Computed values

With r2SCAN+rVV10, we obtain for SrNi3B (space group Imma) a volume per atom of 14.5 A^3/atom.
With DFT (r2SCAN), we obtain for Zr6ZnO (space group P-1) a density of 6.67 g/cc, a formation energy ΔE_cp relative to the most competing phases of 80 meV per atom, a cohesive energy (E_coh) of 5.57 eV/atom and a DOS at the Fermi level of 0.61 per eV per atom.
Calculations on BaZrO3 (space group P63/mmc) with DD-r2SCANH with spin-orbit coupling yield a calculated band gap E_g of 5.62 eV. Experimentally, BaZrO3 (cubic perovskite, Pm-3m) has a band gap of 4.74 eV (UV-visible transmittance).
With r2SCAN+rVV10, we obtain for La2NiSb2 (space group P63/mmc) an elastic shear modulus of 35 GPa and a modulus of elasticity of 91 GPa.
Calculations on a P_i center in ordered Cd0.875Zn0.125Te (space group F-43m) with the study of a defect in HSE06 (with r2SCAN+rVV10's lattice and size correction) yield a HSE06 donor ionization energy of 0.71 eV, a HSE06 acceptor ionisation energy of the defect, measured from the top of the valence band of 1.06 eV and a deepest defect level from the nearest band edge (HSE06) of 0.71 eV.
With hybrid DFT (HSE06), we obtain for La7Ta8VO8N16 (space group P1) (remark: the magnetic order is undecided) a maximum local magnetic moment of 1.49 Bohr magnetons, a μ_0M_s of 0.04 T and an energy of the lowest non-ferromagnetic order relative to the ferromagnetic state of 0.0 meV per magnetic atom.
With the study of doping limits (r2SCAN, against HSE06's band edges), we obtain for Rb2PbO2 (space group P-1) an n-type Fermi-level pinning position below the conduction band edge of -0.16 eV.
Calculations on the (201) surface of CaCd3O4 (space group Cmmm) with DFT (r2SCAN) yield a surface energy γ of 0.76 J m-2.
With DFT (r2SCAN), we obtain for PrZnAl (space group C2/m) (remark: 4f moments left out) a net magnetization of 0.00 μB per atom.
With hybrid DFT (HSE06), we obtain for CdGe2O5 (space group P-1) a net magnetization of 0.00 μB per atom.
Calculations on the (211) surface of Sc2Ir5GaB2 (space group P4/mbm) with DFT (r2SCAN) yield a surface energy γ of 2.33 J m-2.
With DFT (r2SCAN), we obtain for PtZr7O16 (space group P1) an elastic shear modulus of 90 GPa and a modulus of elasticity of 238 GPa.
Calculations on NaLiCdO2 (space group P3m1) with DFT (r2SCAN) yield a net magnetization of 0.00 μB per atom.
With DFT (r2SCAN), we obtain for a V_Ni^{0} center in BaNiF4 (space group Cmc2_1) (nickel chemical potential at its upper limit) a formation enthalpy of 4.23 eV.
With r2SCAN+rVV10, we obtain for AgInSeS (space group Cc) a volume per atom of 25.8 A^3/atom.
Calculations on the (100) Sr16Rh8Ta7NbO48 surface (space group I4/m) with DFT (r2SCAN) yield a surface energy γ of 1.55 J m-2.
With vdW-DF3-opt2, we obtain for AsSe2 (space group C2) a volume per atom of 24.9 A^3/atom.
With DFT (r2SCAN), we obtain for the (11-21) surface of PrPd3Zn2 (space group P6/mmm) a work function φ of 3.96 eV.
With a hydrogen-like model (on r2SCAN's band mass), we obtain for a Mg_Sc center in Sc2Se3 (space group Fddd) (remark: a hydrogen-like estimate) a depth of the defect's deepest level from the nearer band edge of 0.01 eV and a magnesium acceptor ionization energy of 0.01 eV.
Calculations on Co2NbSn (space group Fm-3m) with DFT (r2SCAN) yield a calculated band gap E_g of 0.00 eV.
Calculations on Zr5Sb3Se (space group P6_3/mcm) with r2SCAN+rVV10, for its lowest face yield a surface energy γ of 1.12 J m-2 and a work function of 3.94 eV.
With r2SCAN0, we obtain for Ca23CrZr4O32 (space group P2/m) (remark: the magnetic order is undecided) a maximum local magnetic moment of 3.33 Bohr magnetons and a μ_0M_s of 0.05 T.
With DFT (r2SCAN), we obtain for Ag9GaSe6 (space group P2_13) a density of 7.19 g/cc, a formation energy ΔE_cp relative to the most competing phases of -8 meV per atom and a cohesive energy (E_coh) of 2.98 eV/atom.
Calculations on orthorhombic La2Ti2O7 (space group Cmc2_1) with hybrid DFT (HSE06) yield a calculated direct band gap of 4.54 eV. When La2Ti2O7 (P21) is measured, the optical gap is 4.0 eV.
Calculations on Ca2Au2Bi (space group P4/mbm) with r2SCAN+rVV10 yield a formation enthalpy of -0.80 eV/atom.
With a hydrogen-like model (on r2SCAN's band mass), we obtain for a Be_i center in CuHg2AlS4 (space group I-4) (remark: a hydrogen-like estimate) a donor level below the CBM of 0.01 eV and a depth of the defect's deepest level from the nearer band edge of 0.03 eV.
With hybrid DFT (HSE06), we obtain for Sn6SiO8 (space group F-43m) a calculated direct band gap of 2.62 eV, a calculated E_gap with SO coupling of 2.25 eV, a density of 5.16 g/cc and a formation energy ΔE_cp relative to the most competing phases of 54 meV per atom.
With DD-RSH-CAM with spin-orbit coupling, we obtain for AgHgS (space group C2/m) a calculated band gap E_g of 2.27 eV.
With DFT (r2SCAN), we obtain for MnCoSn4 (space group I422) a formation enthalpy of 0.06 eV/atom.
With py-sc-fermi, on r2SCAN's energies with HSE06's band edges, we obtain for Zn2SnO4 (space group P4122) (put: acceptor, on: cation, density: saturated, kelvin: 300, level: hse06-edges) a base-10 logarithm of the hole carrier concentration per cubic centimeter at 300 K of 0.60, a log10 of the dissolved acceptor concentration in cm⁻³ of 19.2 and a Fermi level position above the valence band edge at 300 K of 1.21 eV.
With r2SCAN+rVV10, we obtain for the (123) CuAuInAlTe4 surface (space group I-4) (remark: may be polar) a surface energy γ of 0.51 J m-2.
With DFT (r2SCAN), we obtain for interstitial N in Hf2Ta2C3 (space group C2/m) a binding energy of a single interstitial N atom of 2.34 eV, a ΔV on adding one N atom of -1.7 Å3 and a change in total magnetization of the cell upon insertion of one N atom of 0.00 Bohr magnetons.